First-principles data

Pt3Pd5Si8 [Pm]
functional: GGA-PBEsol
volume: 14.7 Å3/atom

Ba2ZrTiO6 [P4/mmm], +2% uniaxial strain parallel to [110]
functional: WC
volume: 13.9 Å3/atom

TiRu3O8 [Immm], +0.8% biaxial strain in the (001) plane
functional: PET-OMat-S (machine-learned potential)
volume: 10.9 Å3/atom

Pb6SSe2Te3 [C2], biaxially strained by +0.8% in the (100) plane
functional: GGA-PBE
volume: 32.7 Å3/atom

NiSi [Fm-3m]
functional: RPBE
volume: 13.8 Å3/atom
experimental value: NiSi (Pnma): volume 12.15 Å³/atom (diffraction)

SnGe [F-43m]
functional: GFN1-xTB (tight binding)
volume: 28.3 Å3/atom

1T-PtSe2 [P-3m1], biaxially strained by -3% in the (0001) plane
functional: PBE+D3(BJ)
volume: 19.5 Å3/atom
experimental value: unstrained PtSe2 (P-3m1): volume 20.18 Å³/atom (diffraction)

BaSnO2S [P4/mmm]
functional: CHGNet 0.3.0 (machine-learned potential)
volume: 18.6 Å3/atom

Cd2Sn3O8 [C2/m]
functional: GGA-PBEsol
volume: 13.7 Å3/atom

LuAl3O6 [R3]
functional: MACE-MPA-0+D3(BJ) (machine-learned potential)
volume: 9.6 Å3/atom

CoNi3Si8 [C2/m], biaxially strained by -0.75% in the (010) plane
functional: MACE-MPA-0 (machine-learned potential)
volume: 13.2 Å3/atom

β-Si3N4, -2.4% uniaxial strain parallel to [1-100]
functional: GGA-PBEsol
volume: 10.4 Å3/atom
experimental value: unstrained Si3N4 (P63/m): volume 10.39 Å³/atom (150 K, diffraction)

W2Co2CuAl3 [Pmmm]
functional: EAM (force field)
remark: doubtful: it relaxed to a cell whose proportions differ from the given one's by over 8%
volume: 14.7 Å3/atom

BaSrZr2O6 [P4/mmm]
functional: LDA
volume: 14.1 Å3/atom

GeSiC2 [P3m1], biaxially strained by +1.2% in the (11-20) plane
functional: GGA-PBEsol
volume: 11.3 Å3/atom

Pb6S5Te [P3m1]
functional: MACE-MPA-0 (machine-learned potential)
volume: 35.9 Å3/atom

TiSi [Cmmm], biaxially strained by -4.5% in the (001) plane
functional: PET-OMAD-S (machine-learned potential)
volume: 13.3 Å3/atom

HfTi2WN4 [P3m1], external pressure of 4.5 GPa
functional: MACE-MPA-0 (machine-learned potential)
volume: 10.0 Å3/atom

W4NS [I-4m2]
functional: PET-MAD-S 1.6 (machine-learned potential)
volume: 13.8 Å3/atom

alpha-LiGaO2 [R-3m]
functional: GGA-PBEsol
volume: 8.9 Å3/atom
experimental value: LiGaO2 (Pna21): volume 10.75 Å³/atom (diffraction)

YNbO4 [P-4m2]
functional: GGA-PBEsol
volume: 11.3 Å3/atom
experimental value: YNbO4 (C2/c): volume 12.36 Å³/atom (diffraction)

YIn2AlN4 [I4/mmm]
functional: GGA-PBEsol
volume: 12.1 Å3/atom

SbSeI [Pnma], biaxially strained by +2.4% in the (100) plane
functional: PBE+D3(BJ)
volume: 31.6 Å3/atom
experimental value: unstrained SbSeI (Pnma): volume 31.15 Å³/atom (diffraction)

BiSbSe3 [Pnma]
functional: PET-OMat-S+D3(BJ) (machine-learned potential)
volume: 26.8 Å3/atom